First-principles data

compound & symmetry & case & experiment & method & result \\
\hline
orthorhombic CuNi₃ & Pmmn, no. 59 & - & - & r²SCAN & bulk modulus B_0 204 GPa \\
tetragonal LuPY & P4/nmm, no. 129 & - & - & PET-OMAD-S (machine-learned potential) & mean atomic volume 22 A^3/atom \\
triclinic C₁₄H₆Br₂O₂ & P1̄, no. 2 & - & - & optB86b-vdW & theoretical bandgap energy 1.2 eV \\
Pb2SeTe & R-3m & - & PbSe0.5Te0.5 (alloy, Fm-3m): band gap = 0.3 eV (300 K, optical gap) & HSE12 & theoretical bandgap energy 1.1 eV \\
tetragonal CoRh₄Ti₅ & P4/mmm, no. 123 & - & - & PET-OMat-S (machine-learned potential) & lowest zone-center optical phonon frequency (negative if imaginary) 48.23 1/cm \\
tetragonal Al₂FeRh₃ & P4/mmm, no. 123 & (001) plane strained biaxially by -0.8% & - & LDA & mean density of states in a window of roughly ±0.2 eV centred on E_F 0.489 states/eV per atom; near-E_F spin polarization -60.96 %; largest local magnetic moment (spin contribution) 2.943 μB; MAE (positive for easy axis) 0.007 meV per atom; MAE per unit volume (positive for easy-axis anisotropy) 0.090 MJ/m³; M_orb for the most magnetic atomic species 0.070 μB \\
monoclinic Ge₃Si₈Sn₉ & C2, no. 5 & uniaxial strain ∥ [001]: +2% & - & r²SCAN & theoretical bandgap energy 0.0 eV \\
tetragonal Cs₃O₂Rb & P4̄m2, no. 115 & - & - & HSE06 & electron effective mass 0.36 m₀ \\